First-principles data

When K$_{2}$TlVSe$_{4}$ (I-42m, tetragonal) (+1% strain applied along the [001] axis) is calculated with PBEsol (remark: without LO-TO splitting), the highest optical phonon frequency at Γ is 372 cm⁻¹.
When MoWTi2Si4 (Pmm2) is calculated with PBEsol (remark: without LO-TO splitting), the highest optical phonon frequency at Γ is 426 cm⁻¹.
We ran PET-MAD-S 1.6 (machine-learned potential) on Ti$_{4}$NbMo$_{3}$C$_{4}$ (R3m, rhombohedral) (remark: without LO-TO splitting) and found that its highest optical phonon frequency at Γ is 737 cm⁻¹.
When FeTe (P6$_{3}$/mmc, hexagonal) is calculated with MACE-MPA-0 (machine-learned potential) (remark: without LO-TO splitting), the highest optical phonon frequency at Γ is 204 cm⁻¹.
We ran PET-MAD-S 1.6 (machine-learned potential) on Al$_{2}$In$_{3}$Ga$_{3}$N$_{8}$ (P3m1, trigonal) (remark: without LO-TO splitting) and found that its highest optical phonon frequency at Γ is 783 cm⁻¹.
We ran HSE06+D3 on N (P6$_{3}$/mmc, hexagonal) (at p = 0.5 GPa) (remark: without LO-TO splitting) and found that its highest optical phonon frequency at Γ is 2559 cm⁻¹. In the lab, N2 (Pa-3) at ambient pressure shows a highest zone-centre phonon of 2328 cm⁻¹ (Raman).
When InAl$_{5}$AsSb$_{5}$ (P3m1, trigonal) (at p = 3 GPa) is calculated with HSE06 (remark: without LO-TO splitting), the highest optical phonon frequency at Γ is 382 cm⁻¹.
When TiV$_{2}$Co$_{6}$Sn$_{3}$ (Immm, orthorhombic) (at p = 16 GPa) is calculated with r2SCAN (remark: without LO-TO splitting), the highest optical phonon frequency at Γ is 311 cm⁻¹.
When TiRhPtAl (I-4m2, tetragonal) is calculated with r2SCAN (remark: without LO-TO splitting), the highest optical phonon frequency at Γ is 337 cm⁻¹.
When YSc2S3 (P-3m1) is calculated with HSE06 (remark: without LO-TO splitting), the highest optical phonon frequency at Γ is 317 cm⁻¹.
We ran PBEsol on CdGaAsS (R3m, rhombohedral) (remark: without LO-TO splitting) and found that its highest optical phonon frequency at Γ is 309 cm⁻¹.
We ran N12 on In$_{4}$GaP$_{2}$Sb$_{3}$ (R3m, rhombohedral) (remark: without LO-TO splitting) and found that its highest optical phonon frequency at Γ is 313 cm⁻¹.